Calculated properties

TaNbWC2 in P2/m by PET-MAD-S 1.6 (machine-learned potential) => transverse speed of sound in a polycrystal 3.244 km/s, elastic Debye temperature 465.3 K
TiPt2Se6 in P-3m1, at 2 GPa by r2SCAN+D3(BJ) => lattice constant a 3.661 Å, lattice constant c 15.90 Å, density 8.204 g/cm³, mean distance to the nearest neighbour 2.517 Å, shortest distance from Se to its first shell of neighbours 2.488 Å, longest distance from Se to its first shell of neighbours 2.569 Å
Sc2O in P63mc by r2SCAN+rVV10 => volume 15.4 Å³/atom
Mg5PdGa in P4/mmm by PET-MAD-S 1.6 (machine-learned potential) => bulk modulus 49 GPa
Cd3Sn2STe4 in R3m by AM05 (remark: doubtful: it includes the strain energy of another functional's geometry) => formation energy -0.27 eV/atom
SnHfO4 in I-4m2 by r²SCAN (remark: doubtful: two programs disagree under PBEsol) => lattice thermal conductivity along the c axis at 300 K 12.46 W/(m K)
Sc2C3N6 in R-3c by r2SCAN+SOC => volume 13.5 Å³/atom
KRbLiAs in F-43m by HSE => volume 32.6 Å³/atom
Hf4AsC2S in P-6m2, at the lattice parameters of Hf4AuC2S by HSE03 => computed band gap 0.00 eV
GaCuBeTe3 in Cm by GGA-PBEsol => electron effective mass 0.18 m_e
Be2CdS2Se in Imm2, ε_[100] = -1.6%, uniaxial by GGA-PBEsol => static dielectric constant 9.2
ordered In0.6Al0.4P in I-4m2 by GGA-PBEsol => computed band gap 1.21 eV [observed: In0.6Al0.4P (alloy, P63mc): band gap = 2.23 eV (nanostructure, 300 K, photoluminescence)]
CoPt8 in I4/mmm, +0.75% biaxial strain in the (001) plane by GGA-PBEsol => lowest optical phonon at the zone centre (negative if imaginary) 92.58 cm⁻¹
Hg2SeTe in R3m, +3% biaxial strain in the (11-20) plane by HSE => volume 33.6 Å³/atom
LiBGeO4 in I-4, at the lattice parameters of LiBSiO4 by GW (G0W0 from HSE06) => computed smallest direct gap 8.949 eV
Ni5In in Cmmm by PET-OMat-S (machine-learned potential) => bulk modulus 169 GPa
AlRu7 in Fm-3m by OFR2 => volume 13.5 Å³/atom
Ga3AuMg3Ge2 in P-62m by GGA-PBEsol => resistivity at 300 K 21.9 μΩ cm
SnPb5S2Te4 in Pm, under biaxial strain of -1.2% in the (100) plane by r²SCAN (remark: without LO-TO splitting) => highest zone-center phonon 180 cm-1
Ga3ZnTi3Ge2 in P-62m, at the lattice parameters of Sc3ZnGa3Ge2 by AM05 => density of states within about 0.2 eV of the Fermi level 0.806 states/eV per atom
SnNi2Sb in P-6m2, under biaxial strain of +2.4% in the (0001) plane by r²SCAN => computed band gap 0.00 eV
Zn2Cu2La in I4/mmm, under biaxial strain of +2% in the (110) plane by PET-OMAD-S (machine-learned potential) => volume 17.7 Å³/atom
MgBa2B2S6 in C2/m by RS-DDH => computed band gap 3.22 eV
lithium oxide in P42/mnm by HSE12s => computed smallest direct gap 5.490 eV
Si5C2Ge2Sn in R3m by PET-MAD-S 1.6 (machine-learned potential) => formation energy 0.46 eV/atom
NbIO4F2 in P1 by HSE06+D3(BJ) => shear modulus (Hill average) 24.38 GPa, Young's modulus (Hill average) 54.81 GPa, highest zone-centre vibration of the computed cell 970.6 cm⁻¹, Poisson's ratio (Hill average) 0.124, longitudinal speed of sound in a polycrystal 3.546 km/s, transverse speed of sound in a polycrystal 2.323 km/s
Ga2CuLiSe4 in I-42m by GGA-PBEsol (remark: without LO-TO splitting) => highest zone-center phonon 386 cm-1
Re3Si4 in I4/mmm, at 16 GPa by rSCAN => density of states within about 0.2 eV of the Fermi level 0.358 states/eV per atom
SrP4 in P21/c by HSE => computed band gap 0.91 eV
silver chromite in Cmcm by PBEsol+U => largest spin moment on one atom 2.962 μB
FeMnCo2 in P4/mmm by LDA => density of states within about 0.4 eV of the Fermi level 0.806 states/eV per atom, spin polarisation near the Fermi level 22.62 %, largest spin moment on one atom 2.743 μB
MnCu2SiSe4 in I-42m by GGA-PBEsol (remark: without LO-TO splitting) => highest zone-center phonon 390 cm-1